Er12Mn5Pb [Immm, #71] by DFT (PBE) → atomic volume 24 A^3/atom
Mn2Sb [P4/nmm, #129], spin-restricted by DFT (PBEsol) → atomic volume 14 A^3/atom [lab value: Mn2Sb (P4/nmm): volume = 18.17 Å³/atom (diffraction)]
Sn3HfZr2O9 [Cmmm, #65] by SevenNet-l3i5 (machine-learned potential) → atomic volume 15 A^3/atom
LiGd2Si3 [P6/mmm] by PBE+U → atomic volume 20 A^3/atom
PtAu [P-6m2] by PBE+rVV10L → atomic volume 17 A^3/atom
Hf3GeO8 [Pmmm, #47] by DFT (r2SCAN) → atomic volume 12 A^3/atom
cubic InP [F-43m, #216] by DFT (PBE) → atomic volume 26 A^3/atom [lab value: volume = 25.03 Å³/atom (diffraction)]
LaPbAlNbO6 [P4_2/mmc, #131] by MACE-MPA-0 (machine-learned potential) → atomic volume 13 A^3/atom
BiGaO3 [I4/mcm, #140], P = 9 GPa by DFT (PBE) → atomic volume 11 A^3/atom
Hf2Zr2C3N [R-3m] by SevenNet-l3i5 (machine-learned potential) → atomic volume 13 A^3/atom
Ba4TiSn3O12 [Im-3m, #229] by rigid-ion Morse (force field) → atomic volume 14 A^3/atom
Ti3VSi8 [C222] by optB86b-vdW → atomic volume 14 A^3/atom
BaSrZr2O6 [Amm2, #38], -2.4% strain applied along the [001] axis by DFT (PBEsol) → atomic volume 14 A^3/atom
Ti2Pd3AlI2 [I-4m2, #119] by PBE+D3(BJ) → atomic volume 21 A^3/atom
WP [I4_1md, #109], +1% strain applied along the [100] axis by DFT (PBEsol) → atomic volume 14 A^3/atom [lab value: unstrained WP (Pnma): volume = 14.39 Å³/atom (diffraction)]
TiTaRu2 [P4/mmm], +1% uniaxial strain along [001] by DFT (PBE) → atomic volume 15 A^3/atom
TaNbSe5 [Pm, #6] by DFT (PBE) → atomic volume 29 A^3/atom
Al2PSb [R3m, #160] by RPBE → atomic volume 26 A^3/atom
BaSrZrTiO6 [Pmmm, #47] by DFT (PBE) → atomic volume 14 A^3/atom
MgAgAs-type LuNiSb by DFT (PBEsol) → atomic volume 20 A^3/atom [lab value: volume = 20.04 Å³/atom (diffraction)]
Sr2TiSnO6 [Fm-3m, #225], -2% (001) biaxial strain by DFT (PBEsol) → atomic volume 12 A^3/atom
Sr2PbSnO6 [C2/m], +3% biaxial strain in the (001) plane by optB88-vdW → atomic volume 15 A^3/atom
CoIn3 [P4_2/mnm, #136], -0.75% (001) biaxial strain by DFT (PBEsol) → atomic volume 20 A^3/atom [lab value: unstrained CoIn3 (P42/mnm): volume = 20.70 Å³/atom (diffraction)]
η-AuSn4 [Ccce], +1.6% biaxial strain in the (010) plane by DFT (PBE) → atomic volume 26 A^3/atom [lab value: unstrained AuSn4 (Aea2): volume = 24.84 Å³/atom (diffraction)]
WPt [P4/mmm, #123] by DFT (PBE) → atomic volume 16 A^3/atom
cubic Cu2Te by DFT (PBE) → atomic volume 20 A^3/atom
HfZrO4 [R-3m, #166], P = 2 GPa by DFT (PBEsol) → atomic volume 11 A^3/atom
wurtzite InN [P63mc] by DFT-LDA → atomic volume 15 A^3/atom [lab value: volume = 15.39 Å³/atom (diffraction)]
CoPd [Pmmn, #59], -0.75% (010) biaxial strain by MEAM (force field) (remark: doubtful: it relaxed to a cell whose proportions differ from the given one's by over 8%) → atomic volume 13 A^3/atom
Hf3TiNb2N6 [P-3m1] by WC → atomic volume 11 A^3/atom
MgZn2O3 [I-4m2, #119], -1.2% (001) biaxial strain by revPBE → atomic volume 13 A^3/atom
LiZn2 [P6/mmm] by PBE+D3(BJ) → atomic volume 14 A^3/atom